CsSrBr3 (Pnma) (-0.75% uniaxial strain along [010]) was studied in DFT-PBEsol, where its calculated smallest direct gap equals 4.609 eV.

Within rSCAN, orthorhombic FeH2Hf (#65) (remark: doubtful) is found to have a density of states within about 0.2 eV of the Fermi level of 0.526 states/eV per atom.

monoclinic ordered Mg0.25Cd0.25Zn0.5S (#6) was studied in RPBE+D3, where its electron effective mass equals 0.20 m_e.

Within SevenNet-l3i5 (machine-learned potential), rhombohedral Ba2LaO6Ta (#148) (+2% biaxial strain in the (0001) plane) is found to have an energy relative to the unstrained cell of 8.405 meV/atom and a mean in-plane stress, positive in tension of 4.040 GPa.

rhombohedral Al2NP (#160) was studied in PET-MAD-S 1.6 (machine-learned potential), where its lowest optical phonon at the zone centre (negative if imaginary) equals 168.0 cm⁻¹.

Within GW (G0W0@PBE), cubic perovskite SZO (at 6 GPa) is found to have a calculated band gap of 5.05 eV.

When BN (P63mc) is measured, the formation enthalpy is -262 kJ/mol, or -1.36 eV/atom (w-BN (wurtzitic), 298 K, derived from measured w-BN to h-BN transformation enthalpy, differential scanning calorimetry). wurtzite boron nitride was studied in DFT-PBEsol (remark: doubtful: it includes the strain energy of another functional's geometry), where its formation energy equals -1.34 eV/atom.

In experiments on CdAl2S4 (I-4), the volume is 22.82 Å³/atom (diffraction). Within DFT-PBEsol, spinel cadmium thioaluminate is found to have a volume of 19.2 Å³/atom.

A two-dimensional crystal of gallium(II) sulfide was studied in DFT-PBE, where its lowest optical phonon at the zone centre (negative if imaginary) equals 67.82 cm⁻¹.

Experimentally, RbCl (Fm-3m) has a band gap of 8.3 eV. rock-salt rubidium chloride was studied in DFT-PBE, where its calculated smallest direct gap equals 4.838 eV.

Experimentally, Pd (Fm-3m) at ambient pressure has a plasma energy of 5.5 eV. palladium (at 20 GPa) was studied in DFT-PBE, where its density of states within about 0.2 eV of the Fermi level equals 2.021 states/eV per atom, its mean Fermi velocity equals 3.090 10⁵ m/s, its Drude plasma energy (mean over directions) equals 7.745 eV and its resistivity times mean free path, ρλ (mean over directions) equals 4.005 10⁻¹⁶ Ω m².

Within MACE-MPA-0+D3(BJ) (machine-learned potential), Ba2PbSnO6 (Fm-3m) is found to have a longitudinal speed of sound in a polycrystal of 5.427 km/s, a transverse speed of sound in a polycrystal of 3.055 km/s and an elastic Debye temperature of 408.3 K.

orthorhombic O8Sn3Ti (#71) was studied in GLLB-SC, where its electron effective mass equals 0.34 m_e.

rhombohedral KNbS3 (#160) (-0.75% uniaxial strain along [0001]) was studied in PET-MAD-S 1.6+D3(BJ) (machine-learned potential), where its volume equals 23.2 Å³/atom.

Within rev-vdW-DF2, hexagonal OSeW (#187) (-3% uniaxial strain along [0001]) is found to have a mean transverse strain of 0.181 %.

Within DFT-r2SCAN, trigonal HgPbSe2 (#156) is found to have a volume of 34.3 Å³/atom.

trigonal ordered Hg0.5Zn0.5S (#156) (+2% uniaxial strain along [11-20]) was studied in DFT-PBE, where its volume equals 23.6 Å³/atom.

Within DFT-PBE, Pb2SnTiO6 (Pmm2) is found to have a volume of 14.9 Å³/atom.

Within DFT-PBE, Zr4NiP (P4/mcc) is found to have a lattice constant a of 6.480 Å and a lattice constant c of 5.306 Å.

Within SevenNet-l3i5 (machine-learned potential), PbTiO3 (Amm2) (+1.5% biaxial strain in the (001) plane) is found to have an energy relative to the unstrained cell of 4.907 meV/atom and a mean in-plane stress, positive in tension of 3.926 GPa.

tetragonal Fe7Ga16Ti6 (#139) was studied in DFT-PBE, where its formation energy equals -0.26 eV/atom.

tetragonal CdS4SbSc (#82) was studied in revPBE (remark: doubtful: it includes the strain energy of another functional's geometry), where its formation energy equals -0.69 eV/atom.

cubic GaPt7 (#225) was studied in GFN1-xTB (tight binding), where its shear modulus (Hill average) equals 6.53 GPa, its Young's modulus (Hill average) equals 19.37 GPa, its elastic constant C11 equals 213.6 GPa, its elastic constant C12 equals 168.8 GPa, its elastic constant C44 equals 1.88 GPa and its Poisson's ratio (Hill average) equals 0.482.

Within DFT (LDA), tetragonal PbSSeZn (#123) is found to have a density of states within about 0.2 eV of the Fermi level of 0.227 states/eV per atom and a mean Fermi velocity of 6.906 10⁵ m/s.

Within DFT-PBE, trigonal AlAsGaN (#156) (on the lattice of GaAlNP) is found to have a density of states within about 0.2 eV of the Fermi level of 0.070 states/eV per atom.

hexagonal GePd6Si2 (#189) was studied in MACE-MPA-0 (machine-learned potential), where its lowest optical phonon at the zone centre (negative if imaginary) equals 27.65 cm⁻¹.

In the lab, unstrained Ba2YNbO6 (Fm-3m) shows a highest zone-centre phonon of 806 cm⁻¹ (powder, Raman). Within PET-OMAD-S (machine-learned potential), Ba2YNbO6 (Fm-3m) (+1.8% shear strain between [110] and [001]) (remark: without LO-TO splitting) is found to have a highest zone-center phonon of 788 cm-1.

stannite CFTS was studied in DFT-PBE, where its density of states within about 0.2 eV of the Fermi level equals 0.330 states/eV per atom, its spin polarisation near the Fermi level equals -62.41 % and its largest spin moment on one atom equals 3.042 μB.

In experiments on BLaN2 (P-1), a = 6.613, b = 6.87, c = 7.798 Å (diffraction, on the paper's own axes). Within DFT-PBEsol, triclinic BLaN2 (#2) (+3% biaxial strain in the (010) plane) is found to have a lattice constant a of 6.748 Å, a lattice constant b of 6.805 Å, a lattice constant c of 7.988 Å, a density of 5.759 g/cm³, a mean distance to the nearest neighbour of 1.716 Å and a shortest distance from La to its first shell of neighbours of 2.408 Å.

A sheet of AuCl was studied in DFT-PBE (remark: doubtful), where its mean distance to the nearest neighbour equals 2.364 Å, its height between the outermost atoms equals 3.596 Å, its lattice constant a equals 6.142 Å, its lattice constant b equals 6.209 Å and its mean distance from the Cl site to its 2 nearest neighbours equals 2.364 Å.

tetragonal Ba2NbO6Zr (#123) (-3% uniaxial strain along [001]) was studied in PET-MAD-S 1.6 (machine-learned potential), where its volume equals 14.1 Å³/atom.

tetragonal CrO6W (#123) (at 12 GPa) was studied in DFT-PBE, where its calculated band gap equals 0.00 eV.